Simulation summary

In experiments on NaAsS2 (P21/c), the volume is 23.13 Å³/atom (diffraction). According to RPBE, monoclinic NaAsS2 [P21/c, No. 14] (remark: it relaxed far from the starting structure) has a volume per atom of 27 Å³/atom.
Experiment gives TeI4 (phase not stated) a formation enthalpy of -45.18 kJ/mol (298.15 K, vapour pressure). At the HSE06 level, TeI4 [I41/amd] (remark: it relaxed far from the starting structure) shows a formation energy from the elements of -0.1 eV atom⁻¹.
According to QSGW with the vertex, magnesium aluminum oxide spinel (with r2SCAN cell and atomic positions) has a calculated E_g^dir of 9.52 eV.
In experiments on Li (Im-3m), the bulk modulus is 12 GPa (bcc). At the r2SCAN+D3 level, body-centered cubic metallic lithium shows a B_0 of 14 GPa.
According to PBE+D3, wulfenite (lead(II) molybdate) [I41/a, No. 88] (remark: D3 may have made this false; the highest of several in any direction) has a LO(Γ) frequency of 870 cm⁻¹.
According to r2SCANh, scheelite-type sodium metaperiodate has a calculated E_g^dir of 3.74 eV.
When ZrNiSn (F-43m) is measured, the volume is 18.91 Å³/atom (diffraction). At the PBEsol level, half-Heusler ZrNiSn [F-43m] shows a volume per atom of 19 Å³/atom.
As measured, OsO2 (P42/mnm) has a formation enthalpy of -294.7 kJ/mol (298 K, Kubaschewski thermochemical tables). At the B3LYP level, rutile osmium(IV) oxide shows a formation energy from the elements of -1.1 eV atom⁻¹.
In experiments on Co2MnSn (Fm-3m), the volume is 13.57 Å³/atom (diffraction). At the r2SCAN0 level, cubic Co2MnSn intermetallic [Fm-3m, No. 225] shows a volume per atom of 15 Å³/atom.
In the lab, KMnF3 (Pm-3m) shows a bulk modulus of 64 GPa (cubic perovskite, 298 K, Murnaghan equation of state fit, X-ray diffraction under pressure). According to vdW-DF2, cubic perovskite KMnF3 [Pm-3m] has a B_0 of 61 GPa.
Measurements on Y (P63/mmc) find a volume of 33.79 Å³/atom (diffraction). At the r2SCAN level, hcp Y [P63/mmc] shows a volume per atom of 34 Å³/atom.
At the r2SCAN+D3 level, orthorhombic Ba5In4Te4S7 [Imm2, No. 44] shows a formation energy from the elements of -1.6 eV atom⁻¹.
Experiment gives NiNb2O6 (Pbcn) a band gap of 2.2 eV (columbite-type orthorhombic). According to r2SCAN0, orthorhombic nickel(II) niobate [Pbcn, No. 60] has a calculated E_g^dir of 5.89 eV.
When BaMn2Sb2 (I4/mmm) is measured, the band gap is 0.41 eV (tetragonal ThCr2Si2-type, four-probe electrical resistivity). According to r2SCAN, tetragonal BaMn2Sb2 (barium manganese antimonide) [I4/mmm, No. 139] has a calculated band-gap energy of 0.5 eV.
According to revPBE, α-chromic oxide (remark: without LO-TO splitting) has an ω_max(Γ) of 599 cm⁻¹.
Measurements on Ca2MgSi2O7 (P-421m) find a volume of 12.81 Å³/atom (297 K, diffraction). According to MS2, åkermanite (dicalcium magnesium disilicate) has a volume per atom of 13 Å³/atom.
In experiments on ZnO (P63mc), the C33 is 210.9 GPa (single crystal, 300 K), the C44 is 42.5 GPa (hexagonal (6mm), single crystal) and the C66 is 44.3 GPa (hexagonal, class 6mm). At the HSE06 level, zinc(II) oxide shows a C33 of 220 GPa, a C44 of 42.8 GPa and a C66 of 45.7 GPa.
Measurements on Tl2TeBr6 (P4/mnc) find a = 7.468, c = 10.682 Å (diffraction). At the LDA level, Tl2TeBr6 [P4/mnc] shows a length of lattice vector a of 7.046 Å and a c-axis length of 10.810 Å.
Measurements on CuInSe2 (I-42d) find a longitudinal speed of sound of 3.77 km/s (diamond-like, literature experiment), a transverse speed of sound of 2.1 km/s (diamond-like, literature experiment) and a Debye temperature of 221.9 K (chalcopyrite). According to r2SCAN+D4, chalcopyrite copper indium selenide has a sound velocity, longitudinal of 4.06 km s⁻¹, a transverse acoustic velocity of 2.01 km s⁻¹ and a Debye temperature θ_D of 230 K.
As measured, BaS (Fm-3m) has a = 6.387 Å (rocksalt, literature experiment). At the vdW-DF2 level, rock-salt barium sulphide [Fm-3m, No. 225] shows a length of lattice vector a of 6.539 Å.
According to MS2, hexagonal chromium gallium carbide [P63/mmc, No. 194] has a volume per atom of 12 Å³/atom.
At the BLYP level, orthorhombic LaNi intermetallic [Cmcm, No. 63] shows a volume per atom of 24 Å³/atom.
Experiment gives Ni2HfSn (Fm-3m) a volume of 15.19 Å³/atom (diffraction). According to HSEsol, full-Heusler Ni2HfSn [Fm-3m, No. 225] has a volume per atom of 15 Å³/atom.
At the HSE06 level, monoclinic Ba2ZnV2O8 (barium zinc vanadium oxide) [P21/c, No. 14] shows a calculated E_g^dir of 5.27 eV.